Calculated properties

FeIrPd2 in Fm-3m was studied in rSCAN, where its density of states within about 0.2 eV of the Fermi level equals 1.252 states/eV per atom, its mean Fermi velocity equals 2.689 10⁵ m/s, its spin polarisation near the Fermi level equals -12.26 % and its largest spin moment on one atom equals 3.398 μB. Within rVV10, Pb$_{2}$Si$_{6}$C$_{7}$Ge in No. 156 (biaxially strained by -3.6% in the (0001) plane, cell otherwise fixed) is found to have a density of states within about 0.4 eV of the Fermi level of 0.172 states/eV per atom. NaCdSb in Pnma (-2.4% biaxial strain in the (100) plane) was studied in r2SCAN meta-GGA, where its longest distance from Cd to its first shell of neighbours equals 3.010 Å and its strain normal to the (100) plane equals 1.624 %. Within r2SCAN meta-GGA, Zn$_{4}$InScO$_{7}$ (zinc indium scandium oxide) in No. 194 ((0001)-plane biaxial strain: +2%) is found to have a volume of 13 Å³ per atom. Within DFT-LDA, CsTlBr$_{3}$ (cesium thallium bromide) in No. 225 (remark: doubtful: the gap is so narrow that the bands may be inverted) is found to have a hole mass (harmonic mean over directions) of 0.520 m_e. GeBi$_{2}$Te$_{4}$ in No. 119 was studied in DFT (PBE), where its volume equals 34 Å³ per atom. In the lab, GeBi2Te4 (R-3m) shows a volume of 29.61 Å³/atom (diffraction). Within GLLB-SC, half-Heusler TaFeSb (uniaxial strain ε = +1.5% along [110]) (remark: doubtful) is found to have a hole mass (harmonic mean over directions) of 0.977 m_e. Within EAM (force field), Ti$_{2}$TaCu$_{6}$Pt$_{3}$ intermetallic in No. 25 (remark: doubtful: it relaxed to a cell whose proportions differ from the given one's by over 8%) is found to have a bulk modulus of 149 GPa. Ti5W3C4 in R3m (+1% biaxial strain in the (0001) plane, other dimensions held) was studied in DFT (PBEsol), where its mean distance to the nearest neighbour equals 2.103 Å, its shortest distance from Ti to its first shell of neighbours equals 2.077 Å and its longest distance from Ti to its first shell of neighbours equals 2.115 Å. LiAsSe$_{2}$ in No. 123 was studied in PBE+D2 (remark: doubtful), where its density of states within about 0.2 eV of the Fermi level equals 0.160 states/eV per atom. Within MACE-MPA-0 (machine-learned potential), CoNiCuAl$_{3}$ intermetallic in No. 6 ((010)-plane biaxial strain: -0.75%) is found to have a volume of 12 Å³ per atom. V$_{2}$Mo$_{4}$TlO$_{17}$ (vanadium molybdenum thallium oxide) in No. 164 was studied in PBE+U, where its lattice constant a equals 5.489 Å and its lattice constant c equals 14.37 Å.